Computed values

crystal, space group, case, functional, result, experiment
antifluorite Mg2Sn, "Fm-3m, No. 225", -, r²SCAN, V/N 25.6 Å3/atom, volume = 25.73 Å³/atom (diffraction)
Fe4Ni, "R-3m, No. 166", -, r²SCAN, V/N 11.6 Å3/atom, -
BaIn2S2Te2, "Cccm, No. 66", -, r2SCAN's bands fitted to HSE06's (with spin-orbit coupling), "electronic band gap used (HSE06 hybrid functional, spin-orbit effects included) 2.44 eV", -
Cu3Tb7Te12, "P1, No. 1", -, r²SCAN, r2SCAN Boltzmann-transport lattice thermal conductivity κl along the best-conducting direction at 300 K 1.58 W/(m K), -
La2Rh4Zn3, R-3m, -, r²SCAN, calculated density 9.02 g/cc; ΔE vs. competing phases 225 meV atom⁻¹; cohesive energy 4.23 eV atom⁻¹; N(EF) 0.75 per eV per atom, -
B2CaHfO6, "R-3, No. 148", "gap: HSE06, wavelength: 589, thickness: 500", "an independent-particle absorption spectrum (r2SCAN, shifted to HSE06's gap)", calculated optical absorption edge minus bandgap 0.06 eV; refractive index at 589 nm 1.77; birefringence value (Δn) at λ = 589 nm 0.069, -
TiRu3O8, Immm, -, r²SCAN, "hyperbolic bandwidth 0.00 eV; CIE 1976 a,b chroma 2; perceptual lightness L* 60; a* (+ red, − green) 0.00; b* (yellowness/blueness) -2; smallest principal value of ħω_p 1.38 eV", -
As4CaRh6, "P-6m2, No. 187", -, r²SCAN, calculated density 9.31 g/cc; ΔE vs. competing phases 0 meV atom⁻¹; cohesive energy 4.91 eV atom⁻¹; N(EF) 0.47 per eV per atom, -
AlGd3O, "Pm-3m, No. 221", -, r²SCAN, B0 85 GPa, -
Cu2KS4V, "Ama2, No. 40", -, DD-RSH-CAM with spin-orbit coupling, calculated DD-RSH-CAM minimum direct gap minus fundamental gap 0.01 eV, -
Ca3O4Zn, "Cm, No. 8", (100) slab, r²SCAN, surface formation energy 0.76 J/m^2, -
Sc2HCl2, P-3m1, -, r²SCAN, V/N 18.5 Å3/atom, -